First-principles data

Compound, Symmetry, System, Method, Remark, Result, lab value
chalcopyrite magnesium silicon nitride, -, -, HSE06+BSE, -, index of refraction at 589 nm (excitons included) 2.175, -
TiGa₃N₄, "Pm3̄m, No. 221", -, r2SCAN, -, K0 230 GPa, -
ordered Sn₀.₇₅Si₀.₂₅O₂, "P3, No. 143", -, HSE06, -, E_form -1.69 eV/atom, -
TiZrCGe, "P6̄m2, No. 187", -, r2SCAN, -, computed Eg 0.00 eV, -
MgSnPBi, I212121, -, M06-HF, -, computed Eg (direct) 4.239 eV, -
SrPbSSe, P4/mmm, -, MS0, -, E_form -1.39 eV/atom, -
epsilon-Ag₃Sn, -, "ε_[010] = +0.75%, uniaxial", PET-MAD-S 1.6 (machine-learned potential), without LO-TO splitting, highest phonon wavenumber at q = 0 (without LO–TO splitting) 151 1/cm, -
AlSiCN, "P3m1, No. 156", under 8 GPa pressure, r2SCAN, -, volume per atom 10.0 Å^3/atom, -
CaSc₂SnO₆, "R3, No. 146", in the unit cell of CaY₂SnO₆, HSE06+BSE, -, index of refraction at 589 nm (excitons included) 2.162, -
Nb₂S, "P4/nmm, No. 129", "ε_[110] = +3%, uniaxial", GFN1-xTB (tight binding), doubtful: it relaxed to a cell whose proportions differ from the given one's by over 8%; without LO-TO splitting, highest phonon wavenumber at q = 0 (without LO–TO splitting) 247 1/cm, -
Ruddlesden–Popper Sr₄Ti₃O₁₀, -, "(001) biaxial strain, ε = +1%", AM05, -, elastic strain energy 2.216 meV atom⁻¹; mean in-plane stress (negative in compression) 3.017 GPa, -
Pb₄SnTe₅, "R3̄m, No. 166", -, HSE06, -, computed Eg 0.98 eV, "Pb0.8Sn0.2Te (alloy, Fm-3m): band gap 0.21 eV (300 K, p-type, near-surface region, from extrapolation of capacitance curve, electrolyte capacitance-voltage)"
NiGe3Se2Te2, Cm, -, PBEsol, -, lowest zone-centre optic mode frequency (negative when imaginary) 56.76 1/cm, -
Mg₅HgO₆, "P3̄m1, No. 164", -, mTASK, -, computed Eg (direct) 2.268 eV, -
InGa2PAs2, Cm, -, r2SCAN, -, hole effective mass mh* harmonically averaged over directions 0.134 m_0, -
Cd8S6SeTe, R3m, +1% uniaxial strain along [0001], HSE06, -, volume per atom 27.1 Å^3/atom, -
Ca₂Si₃GeO₁₀, "P1̄, No. 2", -, HSE06, -, computed Eg (direct) 6.444 eV, -
Y3GaSe2, Immm, -2% biaxial strain in the (001) plane, PET-OMAD-S (machine-learned potential), -, elastic strain energy 7.634 meV atom⁻¹; mean in-plane stress (negative in compression) -2.702 GPa, -
HfMoNiSi₂, "I4̄m2, No. 119", -, PET-OMat-S (machine-learned potential), doubtful: the cell is unstable against strain in DFT, elastic stiffness c11 59.24 GPa; elastic stiffness c12 274.3 GPa; elastic stiffness c13 156.5 GPa; elastic stiffness c33 266.1 GPa; elastic stiffness c44 57.82 GPa, -
CsRb₃Fe₂O₄, "Amm2, No. 38", -, HSE06, -, maximum spin magnetic moment on a single atom 2.987 μ_B, -
Cs₆OSe₂, "P3̄m1, No. 164", -, r²SCAN+D3(BJ), -, effective mass of electrons 0.42 m_0, -
Rb₄Li₂BiSb, "Amm2, No. 38", "ε_[001] = +3%, uniaxial", HSE06, -, longest Sb–neighbour distance in the first coordination sphere 2.703 Å; mean transverse normal strain -0.809 %, -
ScAl2Si2, P-3m1, -, PET-OMAD-S (machine-learned potential), -, elastic stiffness c44 56.96 GPa; Poisson's ratio (Hill) 0.286; polycrystalline longitudinal sound velocity 6.998 km s⁻¹; polycrystalline shear wave velocity 3.829 km s⁻¹; Debye temperature from elastic constants 484.3 K, -
trigonal BaSi2, P-3m1, at 4 GPa, PET-OMAD-S (machine-learned potential), -, volume per atom 22.9 Å^3/atom, BaSi2 (P-3m1) at ambient pressure: volume 25.20 Å³/atom (diffraction)
BaHBrCl, Pm, "+1% biaxial strain in the (001) plane, other dimensions held", r2SCAN, -, elastic strain energy 1.134 meV atom⁻¹; mean in-plane stress (negative in compression) 0.655 GPa, -
ThOsH₆, "R3̄m, No. 166", "(101̄0) biaxial strain, ε = +1%", HSE12, -, computed Eg 3.58 eV, -
Mg3Hf2TiIr3Al3, Imm2, -, PBEsol, doubtful, static k value 36.9, -
Sc₄Ir₃, "R3̄m, No. 166", -, PBEsol, -, E_form -0.88 eV/atom, -
Zr₃RuZn₂, "P4/mmm, No. 123", -, LDA, -, volume per atom 17.0 Å^3/atom, -
BaSrZn₄O₆, "C2/m, No. 12", -, TPSSh, -, computed Eg 2.39 eV, -
BeCdSi2P4, I-4, -, PET-MAD-S 1.6 (machine-learned potential), -, K0 85 GPa, -
LiHg₂AlSe₄, "I4̄, No. 82", -, PBEsol, -, E_form -0.63 eV/atom, -